In experiments on WN (hexagonal, P-6m2), the density is 15940 kg/m³, or 15.94 g/cm³.
Q: What does DFT-PBEsol give for WN (space group P63/mmc, #194)?
A: The a is 2.826 Å, the unit cell dimension c is 5.764 Å, the calculated density is 16.48 g/cm³ and the mean nearest-neighbor separation is 2.177 Å.

Q: What does PET-OMAD-S (machine-learned potential) give for HfNbCSi (space group R3m)?
A: The B0 is 168 GPa.

Q: What does PET-OMAD-S (machine-learned potential) give for Cs2Sn2Cl3Br3 (space group Pmm2) (-1.2% biaxial strain in the (001) plane)?
A: The energy difference ΔE with respect to the unstrained lattice is 1.266 meV/atom and the mean in-plane normal stress in the tension-positive convention is -0.469 GPa.

Q: What does DFT-PBE give for EuSrHfZrO6 (space group F-43m, #216) (under 2 GPa)?
A: The a is 8.272 Å, the calculated density is 7.104 g/cm³, the mean nearest-neighbor separation is 2.234 Å, the distance from zirconium to the closest atom in its first coordination shell is 2.077 Å, the longest Zr bond length in the first coordination shell is 2.077 Å and the (V − V0)/V0 is -1.215 %.

In the lab, unstrained TiO2 (anatase, I41/amd) shows a hole mass of 0.8 m_e (298 K).
Task: estimate the vdW-DF-cx result for TiO2(B) (space group C2/m) (-1.5% uniaxial strain along [010]) (remark: doubtful).
Answer: hole conductivity effective mass (directional harmonic mean) 3.823 m₀

Q: What does DFT (LDA) give for TaWMo2Te8 (space group P3m1, #156)?
A: The DOS within ~0.4 eV of EF is 0.269 states/eV per atom.

As measured, TaV2 (Fd-3m) has a volume of 15.29 Å³/atom (diffraction).
Q: What does optB88-vdW give for C15 TaV2 (space group Fd-3m, #227)?
A: The atomic volume is 15.1 Å3/atom.

Experiment gives WMnO4 (wolframite, P2/c) a highest zone-centre phonon of 885 cm⁻¹ (298 K, highest Raman-active mode, Ag; infrared modes not listed, Raman spectroscopy).
Q: What does SevenNet-0 (machine-learned potential) give for WMnO4 (space group Cmmm, #65) (remark: without LO-TO splitting)?
A: The highest optical phonon frequency at Γ is 729 cm⁻¹.

In experiments on unstrained AlN (2H, P63mc), the band gap is 6.2 eV (direct).
Task: estimate the hybrid DFT (HSE06) result for AlN (-2.25% axial strain in the [11-20] direction).
Answer: calculated Eg 5.73 eV

Q: What does PBE+D3 give for Mg3Al2O6 (space group R3m)?
A: The conduction-band effective mass is 0.35 m₀.

Task: estimate the PBE+D3(BJ) result for BaPbSn2O6 (space group Pmm2).
Answer: atomic volume 14.4 Å3/atom

Q: What does PET-OMAD-S (machine-learned potential) give for Ti6ZnSn (space group P-6m2, #187)?
A: The B0 is 117 GPa.